Simulation summary

GGA-PBEsol run on Sr2TiPtO6 (space group Fm-3m) finished: formation energy = -2.41 eV/atom
r2SCAN meta-GGA run on tetragonal MnNi5P (space group P4/mmm) finished: density of states within about 0.2 eV of the Fermi level = 0.508 states/eV per atom, spin polarisation near the Fermi level = 12.57 %, largest spin moment on one atom = 3.711 μB
PET-OMat-S (machine-learned potential) run on MnCo5Ga6 (space group Cmmm) finished: shear modulus (Hill average) = 45.29 GPa, Young's modulus (Hill average) = 122.6 GPa, Poisson's ratio (Hill average) = 0.353, longitudinal speed of sound in a polycrystal = 4.772 km/s, transverse speed of sound in a polycrystal = 2.275 km/s, elastic Debye temperature = 331.4 K
HSE06 hybrid DFT run on cubic CrCu7 (space group Fm-3m) finished: formation energy = 0.06 eV/atom
PET-MAD-S 1.6 (machine-learned potential) run on orthorhombic TaRh (space group Pmma) finished: formation energy = -0.47 eV/atom
MEAM (force field) run on hexagonal VCo3 (space group P6_3/mmc) finished: volume = 11.2 Å³/atom [measured: VCo3 (P6/mmm): volume = 11.21 Å³/atom (diffraction)]
HSE06 hybrid DFT run on MnGe (space group Pm-3m) finished: magnetic moment = 2.10 μB/atom [measured: MnGe (cubic B20 (FeSi type), P213): saturation moment per atom = 1 μB (ceramic, high-field magnetisation)]
r2SCAN+D3(BJ) run on triclinic C18H14O2Se2 (space group P-1), at 2 GPa (remark: without LO-TO splitting) finished: highest zone-center phonon = 3205 cm-1